Computed values

Q: What does DFT (PBE) give for Fe2IrNi5 (I4/mmm) (pressure: 16 GPa)?
A: The lattice constant a is 4.969 Å, the lattice constant c is 7.113 Å, the density is 11.30 g/cm³, the mean distance to the nearest neighbour is 2.484 Å, the shortest distance from Ir to its first shell of neighbours is 2.484 Å and the longest distance from Ir to its first shell of neighbours is 2.500 Å.

Task: estimate the PBE+U result for La3CrPbO8 (Cmcm).
Answer: lattice constant a 5.883 Å, lattice constant b 18.21 Å and lattice constant c 7.962 Å

Task: estimate the DFT (PBEsol) result for AgAlSb4O12 (P2/m).
Answer: lattice constant a 4.494 Å, lattice constant b 9.121 Å, lattice constant c 5.219 Å, density 6.319 g/cm³, mean distance to the nearest neighbour 2.000 Å and β of the conventional cell 91.04 °

Task: estimate the r2SCAN meta-GGA result for Ag2CuSn (P3m1) (at 2.5 GPa).
Answer: lattice constant a 3.041 Å, lattice constant c 8.794 Å, density 9.384 g/cm³ and mean distance to the nearest neighbour 2.722 Å

Task: estimate the DFT (PBE) result for beta-tin nitride (under uniaxial strain of +3% in the [0001] direction).
Answer: lattice constant a 8.867 Å, lattice constant c 3.575 Å, density 5.622 g/cm³, mean distance to the nearest neighbour 2.060 Å, shortest distance from N to its first shell of neighbours 2.047 Å and longest distance from N to its first shell of neighbours 2.079 Å
In experiments on unstrained Sn3N4 (γ, spinel, Fd-3m), the density is 7.42 g/cm³.

Q: What does DFT (PBE) give for SnWO5 (Pmc21) (-0.8% biaxial strain in the (100) plane)?
A: The lattice constant a is 3.770 Å, the lattice constant b is 6.154 Å, the lattice constant c is 10.75 Å, the density is 5.092 g/cm³, the mean distance to the nearest neighbour is 1.885 Å and the shortest distance from W to its first shell of neighbours is 1.805 Å.

Q: What does DFT (PBE) give for B1 zirconium carbide?
A: The lattice constant a is 4.711 Å, the density is 6.560 g/cm³, the mean distance to the nearest neighbour is 2.355 Å, the shortest distance from C to its first shell of neighbours is 2.355 Å and the longest distance from C to its first shell of neighbours is 2.355 Å.
Experimentally, it has a = 4.69 Å (face-centred cubic) and a density of 6.59 g/cm³ (B1 (NaCl)).

Task: estimate the DFT (PBE) result for ordered GaP0.25As0.75 (R3m) ((0001) in-plane biaxial strain of -0.5%).
Answer: lattice constant a 4.001 Å, lattice constant c 39.49 Å, density 4.865 g/cm³, mean distance to the nearest neighbour 2.440 Å, shortest distance from Ga to its first shell of neighbours 2.388 Å and longest distance from Ga to its first shell of neighbours 2.488 Å

Task: estimate the DFT (PBE) result for Ga4P3As (Cm).
Answer: lattice constant a 14.61 Å, lattice constant b 3.923 Å, lattice constant c 6.796 Å, density 4.303 g/cm³, mean distance to the nearest neighbour 2.395 Å and β of the conventional cell 117.7 °

Task: estimate the PBE+D3(BJ) result for TeSe11 (C2) (-1.2% biaxial strain in the (001) plane).
Answer: lattice constant a 13.98 Å, lattice constant b 8.042 Å, lattice constant c 5.245 Å, density 5.611 g/cm³, mean distance to the nearest neighbour 2.470 Å and shortest distance from Se to its first shell of neighbours 2.443 Å

Q: What does r2SCAN meta-GGA give for TlBiSe2 (R-3m)?
A: The lattice constant a is 4.278 Å, the lattice constant c is 22.84 Å, the density is 7.863 g/cm³, the mean distance to the nearest neighbour is 3.047 Å, the shortest distance from Se to its first shell of neighbours is 2.969 Å and the longest distance from Se to its first shell of neighbours is 3.280 Å.
Measurements on it find a = 4.24, c = 22.33 Å (rhombohedral, hexagonal axes).

Task: estimate the DFT (PBE) result for ScPb2TaS6 (Fm-3m).
Answer: lattice constant a 9.807 Å, density 5.863 g/cm³ and mean distance to the nearest neighbour 2.631 Å

Q: What does DFT (PBE) give for AgCu11Al4 (P-4m2) (+0.5% biaxial strain in the (001) plane)?
A: The lattice constant a is 3.708 Å, the lattice constant c is 15.19 Å, the density is 7.274 g/cm³, the mean distance to the nearest neighbour is 2.619 Å, the shortest distance from Cu to its first shell of neighbours is 2.614 Å and the longest distance from Cu to its first shell of neighbours is 2.753 Å.

Task: estimate the DFT (PBEsol) result for HfTiN (Cmmm) (-3% uniaxial strain along [010]).
Answer: lattice constant a 6.996 Å, lattice constant b 7.266 Å, lattice constant c 3.146 Å, density 9.981 g/cm³, mean distance to the nearest neighbour 2.110 Å and shortest distance from N to its first shell of neighbours 2.101 Å

Q: What does DFT (PBE) give for PdNi3 (P4/mmm)?
A: The lattice constant a is 2.618 Å, the lattice constant c is 14.13 Å, the density is 9.684 g/cm³, the mean distance to the nearest neighbour is 2.526 Å, the shortest distance from Ni to its first shell of neighbours is 2.468 Å and the longest distance from Ni to its first shell of neighbours is 2.652 Å.

Q: What does r2SCAN meta-GGA give for HfTiC2 (R-3m) (-0.75% biaxial strain in the (0001) plane)?
A: The lattice constant a is 3.158 Å, the lattice constant c is 15.58 Å, the density is 9.274 g/cm³, the mean distance to the nearest neighbour is 2.221 Å, the shortest distance from Hf to its first shell of neighbours is 2.273 Å and the longest distance from Hf to its first shell of neighbours is 2.273 Å.

Task: estimate the DFT-LDA result for Ta3VO10 (Pm).
Answer: lattice constant a 6.584 Å, lattice constant c 7.561 Å, density 6.906 g/cm³ and β of the conventional cell 103.4 °

Task: estimate the DFT (PBEsol) result for PtNiGe2 (Pmc2_1) (under uniaxial strain of -1.2% in the [010] direction).
Answer: lattice constant a 3.576 Å, lattice constant b 5.902 Å, lattice constant c 5.529 Å, density 11.36 g/cm³, mean distance to the nearest neighbour 2.394 Å and shortest distance from Ge to its first shell of neighbours 2.376 Å

Q: What does r2SCAN meta-GGA give for TiTaGe2Si2 (F222)?
A: The lattice constant a is 4.885 Å, the lattice constant b is 8.483 Å, the lattice constant c is 8.719 Å, the density is 7.909 g/cm³ and the mean distance to the nearest neighbour is 2.581 Å.

Q: What does r2SCAN meta-GGA give for Hg2Cd2S3Se (P3m1) ((11-20) in-plane biaxial strain of -0.5%)?
A: The lattice constant a is 4.216 Å, the lattice constant c is 13.72 Å, the density is 6.264 g/cm³, the mean distance to the nearest neighbour is 2.570 Å, the shortest distance from S to its first shell of neighbours is 2.554 Å and the longest distance from S to its first shell of neighbours is 2.579 Å.

Q: What does DFT (PBEsol) give for hexagonal perovskite rubidium nickel chloride ((0001) in-plane biaxial strain of -2%)?
A: The lattice constant a is 6.738 Å, the lattice constant c is 5.851 Å, the density is 3.617 g/cm³, the mean distance to the nearest neighbour is 2.564 Å, the shortest distance from Ni to its first shell of neighbours is 2.362 Å and the longest distance from Ni to its first shell of neighbours is 2.362 Å.
In experiments on unstrained RbNiCl3 (P63/mmc), a = 6.955, c = 5.906 Å (diffraction).

Task: estimate the DFT (PBE) result for Hf2Ta3WC6 (Cm) ((001) in-plane biaxial strain of -1%).
Answer: lattice constant a 13.76 Å, lattice constant b 3.160 Å, lattice constant c 6.410 Å, density 14.14 g/cm³, mean distance to the nearest neighbour 2.218 Å and shortest distance from Hf to its first shell of neighbours 2.242 Å

Q: What does rVV10 give for PbZnSe2 (P3m1)?
A: The lattice constant a is 4.137 Å, the lattice constant c is 8.279 Å, the density is 5.825 g/cm³ and the mean distance to the nearest neighbour is 2.614 Å.

Task: estimate the DFT (PBE) result for KAgBrI (R3m) (at 0.5 GPa).
Answer: lattice constant a 4.558 Å, lattice constant c 21.92 Å, density 4.469 g/cm³, mean distance to the nearest neighbour 3.079 Å, shortest distance from I to its first shell of neighbours 2.993 Å and longest distance from I to its first shell of neighbours 2.993 Å

Task: estimate the DFT (PBEsol) result for ZrMoN2 (P-6m2) ((0001) in-plane biaxial strain of +1.5%).
Answer: lattice constant a 2.981 Å, lattice constant c 5.775 Å, density 8.041 g/cm³, mean distance to the nearest neighbour 2.204 Å, shortest distance from Mo to its first shell of neighbours 2.160 Å and longest distance from Mo to its first shell of neighbours 2.160 Å

Task: estimate the DFT (PBE) result for Pb2ZrTiO6 (PZT 50/50) (Amm2) (under uniaxial strain of +1% in the [010] direction).
Answer: lattice constant a 4.033 Å, lattice constant b 8.108 Å, lattice constant c 8.737 Å, density 7.549 g/cm³, mean distance to the nearest neighbour 2.043 Å and shortest distance from Pb to its first shell of neighbours 2.451 Å

Q: What does DFT (PBE) give for BiSbO2Te2 (Cmmm) (pressure: 4.5 GPa)?
A: The lattice constant a is 7.267 Å, the lattice constant b is 11.66 Å, the lattice constant c is 3.269 Å, the density is 7.409 g/cm³, the mean distance to the nearest neighbour is 2.430 Å and the shortest distance from O to its first shell of neighbours is 2.129 Å.

Task: estimate the DFT (PBEsol) result for Li2AuSn (F-43m).
Answer: lattice constant a 6.437 Å, density 8.209 g/cm³ and mean distance to the nearest neighbour 2.787 Å
As measured, Li2AuSn (F-43m) has a = 6.438 Å (diffraction).

Q: What does DFT (PBE) give for CuAu-ordered Ga0.5Al0.5N (P-4m2)?
A: The lattice constant a is 3.168 Å, the lattice constant c is 4.462 Å, the density is 4.624 g/cm³, the mean distance to the nearest neighbour is 1.923 Å, the shortest distance from N to its first shell of neighbours is 1.907 Å and the longest distance from N to its first shell of neighbours is 1.969 Å.

Task: estimate the DFT (PBE) result for ScPb2VO6 (P4/mmm).
Answer: lattice constant a 4.031 Å, lattice constant c 7.924 Å, density 7.818 g/cm³ and mean distance to the nearest neighbour 2.100 Å

Q: What does PBE+U give for EuScNi4B4 (P4mm)?
A: The lattice constant a is 3.621 Å and the lattice constant c is 9.155 Å.

Task: estimate the DFT (PBE) result for SiWO5 (I4mm) (pressure: 6 GPa).
Answer: lattice constant a 4.923 Å, lattice constant c 8.389 Å, density 4.768 g/cm³, mean distance to the nearest neighbour 1.705 Å, shortest distance from Si to its first shell of neighbours 1.674 Å and longest distance from Si to its first shell of neighbours 1.701 Å